{"formula": "Na4LiH5", "sg": "I4/mmm", "xc": "GGA-PBEsol", "calculated band gap [eV]": 3.46}
{"formula": "Ni3WO6", "sg": "R3", "xc": "PBE+U", "lattice constant a [Å]": 5.140, "lattice constant c [Å]": 14.03}
{"formula": "ordered Sc0.5In0.25Al0.25N", "sg": "Cmmm", "xc": "WC", "energy of formation [eV/atom]": -1.24}
{"formula": "Ga5AlP3As3", "sg": "Pm", "xc": "PET-OMAD-S+D3(BJ) (machine-learned potential)", "volume [Å³/atom]": 20.8}
{"formula": "PbAl2SnO6", "sg": "Fm-3m", "case": "on the lattice of PbTi2SnO6", "xc": "GGA-PBEsol", "mean distance to the nearest neighbour [Å]": 2.118, "mean distance from the Al site to its 6 nearest neighbours [Å]": 1.956}
{"formula": "cotunnite-type BaCl2", "case": "+0.75% biaxial strain in the (100) plane", "xc": "GGA-PBEsol", "calculated band gap [eV]": 4.92}
{"formula": "GeSi7", "sg": "P3m1", "xc": "r²SCAN", "volume [Å³/atom]": 20.4}
{"formula": "Ti2SiGe", "sg": "P2/m", "xc": "PET-OMat-S (machine-learned potential)", "energy of formation [eV/atom]": -0.50}
{"formula": "SnSb2Te4", "case": "two-dimensional (2D) nanosheet", "xc": "HSE06@PBE", "calculated smallest direct gap [eV]": 0.956}
{"formula": "NbOCl3", "sg": "P-421m", "case": "+1.2% uniaxial strain along [100]", "xc": "r2SCAN+D3(BJ)", "lattice constant c [Å]": 3.879, "density [g/cm³]": 3.105, "mean distance to the nearest neighbour [Å]": 2.135, "shortest distance from Nb to its first shell of neighbours [Å]": 1.783, "longest distance from Nb to its first shell of neighbours [Å]": 1.783, "mean transverse strain [%]": -0.299, "experiment": "unstrained NbOCl3 (P-421m): a = 10.896, c = 3.948 Å (X-ray diffraction); unstrained NbOCl3 (P42/mnm): density = 3.05 g/cm³"}
{"formula": "Sn3Ge2Si9", "sg": "R3m", "xc": "r²SCAN", "density of states within about 0.4 eV of the Fermi level [states/eV per atom]": 0.120}
{"formula": "ordered InP0.2Sb0.8", "sg": "R3m", "case": "-1.5% uniaxial strain along [0001]", "xc": "GGA-PBE", "energy relative to the unstrained cell [meV/atom]": 1.654, "uniaxial stress, positive in tension [GPa]": -1.008}
{"formula": "AuIn2", "sg": "R3m", "case": "+1.5% uniaxial strain along [0001], other dimensions held", "xc": "GGA-PBE", "mean distance to the nearest neighbour [Å]": 2.894, "shortest distance from In to its first shell of neighbours [Å]": 2.894, "longest distance from In to its first shell of neighbours [Å]": 2.896}
{"formula": "Mg4ZrSiO8", "sg": "C2/m", "xc": "rigid-ion Morse (force field)", "lowest optical phonon at the zone centre (negative if imaginary) [cm⁻¹]": 67.75}
{"formula": "rock-salt ZrN", "sg": "Fm-3m", "xc": "vdW-DF", "density of states within about 0.2 eV of the Fermi level [states/eV per atom]": 0.327, "mean Fermi velocity [10⁵ m/s]": 10.34}
{"formula": "SiSn", "sg": "F-43m", "xc": "GW (G₀W₀@PBE)", "calculated smallest direct gap [eV]": 1.255}
{"formula": "InGaN2", "sg": "P3m1", "case": "-1.5% biaxial strain in the (11-20) plane", "xc": "GGA-PBE", "energy relative to the unstrained cell [meV/atom]": 5.465, "mean in-plane stress, positive in tension [GPa]": -4.094}
{"formula": "CaYPS", "sg": "P4/mmm", "case": "-2.4% biaxial strain in the (100) plane", "xc": "GGA-PBEsol", "lattice constant c [Å]": 5.506, "density [g/cm³]": 3.718, "mean distance to the nearest neighbour [Å]": 2.753, "shortest distance from Y to its first shell of neighbours [Å]": 2.753, "longest distance from Y to its first shell of neighbours [Å]": 2.792, "strain normal to the (100) plane [%]": 1.577}
{"formula": "Cs2MnTe2", "sg": "Ibam", "case": "-4.5% uniaxial strain along [010]", "xc": "r²SCAN", "lattice constant a [Å]": 8.171, "lattice constant b [Å]": 14.73, "lattice constant c [Å]": 7.277, "density [g/cm³]": 4.367, "mean distance to the nearest neighbour [Å]": 3.173, "shortest distance from Mn to its first shell of neighbours [Å]": 2.777, "experiment": "Cs2MnTe2 (Ibam): a = 7.963, b = 15.198, c = 7.139 Å (crystal structure determination, on the paper's own axes)"}
{"formula": "Mn2P2O7", "sg": "C2/m", "case": "started as C2/m", "xc": "LDA", "energy of formation [eV/atom]": -2.19}
{"formula": "InGa2Bi3", "sg": "P3m1", "xc": "PET-OMAD-S (machine-learned potential)", "energy of formation [eV/atom]": 0.07}
{"formula": "LiCoSc2", "sg": "Fm-3m", "xc": "WC", "energy of formation [eV/atom]": -0.16}
{"formula": "ordered Mg0.5Zn0.5O", "sg": "P3m1", "xc": "MACE-MPA-0 (machine-learned potential)", "volume [Å³/atom]": 12.3}
{"formula": "Ge2VSbTe5", "sg": "P3m1", "case": "-0.8% biaxial strain in the (0001) plane", "xc": "LDA", "net moment [μB/atom]": 0.23}